Calculated properties

Crystal & Space group & System & Theory & Remark & Result & expt. \\
\hline
MgTa$_{2}$Ti & P4/mmm & - & PBEsol & - & electronic density of states near the Fermi level (within about 0.2 eV) 1.040 states/eV per atom; average electron speed at the Fermi level 2.612 10⁵ m/s; C11 239.2 GPa; C12 80.18 GPa; C13 73.16 GPa; C33 218.0 GPa & - \\
RuW$_{3}$ & Pm$\bar{3}$n & at the lattice parameters of Ta$_{3}$Ru & PBEsol & - & electronic density of states near the Fermi level (within about 0.2 eV) 1.166 states/eV per atom & - \\
Nb$_{3}$ScZr$_{2}$ & P$\bar{6}$2m & at the lattice parameters of ScHf$_{3}$Zr$_{2}$ & MS-B86bl & - & electronic density of states near the Fermi level (within about 0.2 eV) 1.311 states/eV per atom & - \\
GePdSc & P$\bar{6}$2m & at the lattice parameters of TiPdGe & PBEsol & - & electronic density of states near the Fermi level (within about 0.2 eV) 0.604 states/eV per atom & - \\
Co3Al & Fm-3m & - & PBEsol & - & electronic density of states near the Fermi level (within about 0.2 eV) 1.182 states/eV per atom; average electron speed at the Fermi level 2.178 10⁵ m/s; spin polarization near the Fermi level -63.56 %; largest local magnetic moment (spin contribution) 1.686 μ_B & - \\
IrPtAl2 & Fm-3m & - & PBEsol+SOC & - & electronic density of states near the Fermi level (within about 0.2 eV) 0.620 states/eV per atom & - \\
AlAs$_{3}$In$_{3}$N & Pmm2 & at 2 GPa & r2SCAN & - & electronic density of states near the Fermi level (within about 0.2 eV) 0.020 states/eV per atom & - \\
NbCrN & P4/nmm & - & AM05 & - & electronic density of states near the Fermi level (within about 0.2 eV) 0.388 states/eV per atom & - \\
Nb3W2Al & P4/mmm & on the lattice of V3W2Al & HISS & - & electronic density of states near the Fermi level (within about 0.2 eV) 0.341 states/eV per atom & - \\
GeLuZr & P4/nmm & at the lattice parameters of ScZrGe & PBEsol & - & electronic density of states near the Fermi level (within about 0.2 eV) 0.728 states/eV per atom; Drude plasma energy ħω_p averaged over directions 3.649 eV; free-carrier plasma energy in the ab plane 3.974 eV; unscreened plasma frequency along c 2.894 eV; mean ρ$_{0}$ × λ over crystal directions 15.20 10⁻¹⁶ Ω m²; bulk resistivity × MFP, basal plane 12.88 10⁻¹⁶ Ω m² & - \\
Mo$_{2}$V$_{3}$ & I4/mmm & at the lattice parameters of Ti$_{3}$Mo$_{2}$ & LDA & - & electronic density of states near the Fermi level (within about 0.2 eV) 1.166 states/eV per atom & - \\
GaNiTi & P$\bar{6}$2m & ε$_{biax}$ = -1% in the (10$\bar{1}$0) plane & PBEsol & - & electronic density of states near the Fermi level (within about 0.2 eV) 0.667 states/eV per atom; E$_{strain}$ 2.367 meV per atom; direction-averaged in-plane stress σ$_{ip}$ (positive for tension) -2.908 GPa & - \\
AuCu$_{2}$S$_{4}$Sb & I$\bar{4}$2m & ε_[001] = +2%, uniaxial & r2SCAN+SOC & - & electronic density of states near the Fermi level (within about 0.2 eV) 0.106 states/eV per atom & - \\
As$_{2}$CaFe$_{2}$ & P$\bar{3}$m1 & - & r2SCAN+SOC & not the ground state & electronic density of states near the Fermi level (within about 0.2 eV) 0.538 states/eV per atom; largest local magnetic moment (spin contribution) 2.984 μ_B; largest absolute orbital contribution to an atom's magnetic moment 0.061 μ_B & As2CaFe2 (orthorhombic low-temperature phase, Fmmm): ordered moment = 0.8 μB (single crystal, for Fe, neutron diffraction) \\
Au$_{4}$LaPd$_{2}$ & I4/mmm & at the lattice parameters of SrPd$_{2}$Au$_{4}$ & r2SCAN & - & electronic density of states near the Fermi level (within about 0.2 eV) 0.367 states/eV per atom & - \\
Mn2FeGe & F-43m & - & LDA & doubtful & electronic density of states near the Fermi level (within about 0.2 eV) 0.420 states/eV per atom; average electron speed at the Fermi level 1.760 10⁵ m/s; spin polarization near the Fermi level 57.34 %; largest local magnetic moment (spin contribution) 2.198 μ_B & - \\